{"formula": "F2Np2O5Rb3", "sg": "I4/mmm", "xc": "r2SCAN", "average volume per atom [Å3/atom]": 18.3}
{"formula": "AuBaIn5", "sg": "P4/mmm", "xc": "r2SCAN", "average volume per atom [Å3/atom]": 27.5}
{"formula": "GaNiRuZn", "sg": "F-43m", "xc": "r2SCAN", "average volume per atom [Å3/atom]": 12.6}
{"formula": "Au2CHf4N", "sg": "P-3m1", "xc": "r2SCAN", "average volume per atom [Å3/atom]": 16.1}
{"formula": "Ag2Si4Sr3", "sg": "C2/m", "xc": "r2SCAN", "average volume per atom [Å3/atom]": 24.4}
{"formula": "K6Na15Tl18H", "sg": "Pm-3", "xc": "r2SCAN", "average volume per atom [Å3/atom]": 30.3}
{"formula": "HoNaO7P2", "sg": "P21/c", "xc": "r2SCAN", "average volume per atom [Å3/atom]": 13.8}
{"formula": "HfNiPtZn", "sg": "I-4m2", "xc": "r2SCAN", "average volume per atom [Å3/atom]": 14.8}
{"formula": "BrLaO2Sr", "sg": "Cmcm", "xc": "r2SCAN", "average volume per atom [Å3/atom]": 22.9}
{"formula": "ordered K1.5Na0.5Te", "sg": "Ibam", "xc": "r2SCAN+rVV10", "average volume per atom [Å3/atom]": 37.8}
{"formula": "CsRb2ZnCl5", "sg": "I4/mcm", "xc": "r2SCAN+rVV10", "average volume per atom [Å3/atom]": 30.3}
{"formula": "AgZr2TeO8", "sg": "C2/m", "xc": "r2SCAN", "average volume per atom [Å3/atom]": 12.5}
{"formula": "Bi2InY", "sg": "P4/mmm", "xc": "r2SCAN+rVV10", "average volume per atom [Å3/atom]": 28.7}
{"formula": "Al2SbTi5", "sg": "I4/mcm", "xc": "r2SCAN", "average volume per atom [Å3/atom]": 17.4}
{"formula": "EuFrO2", "sg": "P63/mmc", "xc": "r2SCAN", "average volume per atom [Å3/atom]": 20.1}
{"formula": "Tl2Cr2AsS6", "sg": "C2/m", "xc": "r2SCAN", "average volume per atom [Å3/atom]": 22.3}
{"formula": "AlFr3Ge2O7", "sg": "C2/c", "xc": "r2SCAN", "average volume per atom [Å3/atom]": 20.6}
{"formula": "AuCoPd4", "sg": "Pmmm", "xc": "r2SCAN", "average volume per atom [Å3/atom]": 14.9}
{"formula": "Li2O5Te2", "sg": "P21/c", "xc": "r2SCAN+rVV10", "average volume per atom [Å3/atom]": 13.5, "experiment": "volume = 13.79 Å³/atom (diffraction)"}
{"formula": "Ba3AlN3", "sg": "P21/c", "xc": "r2SCAN", "average volume per atom [Å3/atom]": 19.7}
{"formula": "GeSr2Zn", "sg": "P21/m", "xc": "r2SCAN", "average volume per atom [Å3/atom]": 29.8}
{"formula": "ordered Ta5Te0.5Se1.5", "sg": "P4mm", "xc": "r2SCAN+rVV10", "average volume per atom [Å3/atom]": 19.3}
{"formula": "AgI4NaSr", "sg": "Imma", "xc": "r2SCAN+rVV10", "average volume per atom [Å3/atom]": 38.8}
{"formula": "CaMgSn", "sg": "P4/nmm", "xc": "r2SCAN", "average volume per atom [Å3/atom]": 27.5, "experiment": "CaMgSn (Pnma): volume = 26.68 Å³/atom (diffraction)"}